Simulation summary

Compound  Symmetry  Case  Functional  Remark  Result  lab value
Fe  I4/mmm  +0.8% biaxial strain in the (001) plane  MACE-MPA-0 (machine-learned potential)  -  ω_max(Γ) of the simulation cell 119.2 cm-1  -
ZrTa6C7  R-3m  -  GGA-PBEsol  -  lowest zone-center optical phonon frequency (negative if imaginary) 71.87 cm-1  -
N2 Si1 Zn1  P-6m2  -  SevenNet-0 (machine-learned potential)  -  elastic stiffness c44 136.9 GPa; VRH Poisson's ratio 0.381; polycrystalline longitudinal sound velocity 7.279 km s⁻¹; polycrystalline transverse sound velocity 3.191 km s⁻¹; θD from the mean sound velocity 492.7 K  -
Al9 Ni1  P-6m2  -  MACE-MPA-0 (machine-learned potential)  without LO-TO splitting  maximum zone-center phonon frequency (no LO-TO splitting) 307 cm-1  -
PbSnO2  -  sheet, +3.2% biaxial strain in its plane  DFT-LDA  -  E_vac − E_VBM 4.73 eV  -
Be3 O4 Zn1  Amm2  -  MACE-MPA-0 (machine-learned potential)  -  K0 158 GPa  -
Na3AlP2  C2/c  -3% biaxial strain in the (001) plane  GLLB-SC  -  directionally averaged hole effective mass (harmonic mean) 1.633 m_0  -
Fe1 Ni1 Pd1 Pt1  Pmmm  -  GGA-PBEsol  -  enthalpy of formation -0.12 eV atom⁻¹  -
Al1 Fe3 O6  R3  -1.6% uniaxial strain along [0001]  rigid-ion Morse (force field)  -  volume 9.1 Å³/atom  -
Ga1 O6 Sr2 Ta1  I4/m  -1% uniaxial strain along [001]  GGA-PBEsol  -  computed minimum direct energy gap 4.094 eV  -
Pt1 Si1 Zr1  Pnma  -  r²SCAN  -  volume 16.4 Å³/atom  volume 16.17 Å³/atom (295 K, diffraction)
Be1 P2 S1 Sc2  P-6m2  -  r²SCAN  without LO-TO splitting  maximum zone-center phonon frequency (no LO-TO splitting) 931 cm-1  -
Cd1 Te2 Zn1  P3m1  -1% biaxial strain in the (0001) plane  GGA-PBE  -  cell length a 4.451 Å; cell parameter along the c axis 7.480 Å; density ρ 5.602 g/cm3; mean NN distance 2.713 Å; min. Cd–1NN distance 2.803 Å; longest center-to-vertex distance in the Cd coordination polyhedron 2.841 Å  -
Co4 Fe5 Pt1  P4/mmm  -  GGA-PBEsol  doubtful  DOS within ~0.2 eV of EF 0.755 states/eV per atom  -
Si5 Sn3  P-43m  -1.2% uniaxial strain along [111]  GFN1-xTB (tight binding)  -  strain energy per atom 0.936 meV atom⁻¹; stress along the uniaxial loading direction (positive for tension) -0.979 GPa  -
C3 Si2 Ti1  P3m1  -  HSEsol  -  computed minimum direct energy gap 1.803 eV  -
C2 Si1 Zr1  P3m1  -  GW (G0W0@PBE)  -  computed minimum direct energy gap 1.620 eV  -
Ca4PtO6  R-3c  -  SevenNet-l3i5 (machine-learned potential)  -  volume 13.2 Å³/atom  volume 12.87 Å³/atom (296 K, diffraction)
BaZnO2  P3m1  at 0.5 GPa  CHGNet 0.3.0 (machine-learned potential)  -  elastic stiffness c11 -72.67 GPa; elastic stiffness c12 195.3 GPa; elastic stiffness c13 67.44 GPa; elastic stiffness c33 119.5 GPa; elastic stiffness c44 -0.99 GPa  -
NbVW2Ge4Si4  Pmmm  -  PET-OMat-S (machine-learned potential)  -  volume 14.7 Å³/atom  -
Sb2AsPO10  C2  +0.75% uniaxial strain along [001]  PET-OMAD-S (machine-learned potential)  -  strain energy per atom 0.486 meV atom⁻¹; stress along the uniaxial loading direction (positive for tension) 1.575 GPa  -
Al1 Bi1 Fe2 O6  R3  -  SCAN  -  net magnetization 0.00 μB/atom  -
Ag3 Co1  Imm2  on the lattice of Ru3Co  GGA-PBEsol  -  DOS within ~0.2 eV of EF 0.812 states/eV per atom; average vF 2.959 10⁵ m/s; spin polarisation in the vicinity of the Fermi level -61.72 %; max. atomic spin moment ms 1.348 Bohr magnetons  -
Hf1 S4 Ti1  P-3m1  -1% biaxial strain in the (0001) plane  PBE+D3(BJ)  -  strain energy per atom 2.550 meV atom⁻¹; avg. in-plane stress (+ = tension) -1.799 GPa  -
Ga4PSb3  Pmm2  -  r²SCAN  -  enthalpy of formation -0.26 eV atom⁻¹  -
Ge1 O4 Sn1  P21/c  +0.5% biaxial strain in the (001) plane  vdW-DF2  -  volume 12.2 Å³/atom  -
Co1 Ta2  I4/mcm  -  revPBE  doubtful: it includes the strain energy of another functional's geometry  enthalpy of formation -0.23 eV atom⁻¹  -
Mo1 Se4 W1  -  free-standing 2D crystal  GGA-PBE  -  EA 3.77 eV  -
InVO4  Cmmm  -  GGA-PBEsol  -  average electron effective mass 0.81 m_0  -
Cs3 Sb1  P63/mmc  -  PET-OMat-S (machine-learned potential)  -  volume 56.2 Å³/atom  -
tetragonal ZrO2  -  +1.2% biaxial strain in the (001) plane  GGA-PBE  without LO-TO splitting  maximum zone-center phonon frequency (no LO-TO splitting) 607 cm-1  unstrained ZrO2 (tetragonal, P42/nmc): highest zone-centre phonon 648 cm⁻¹ (powder, Raman spectroscopy)
Cl4 Hg1 Zn1  -  free-standing 2D crystal  GGA-PBE  -  E_vac − E_VBM 7.52 eV  -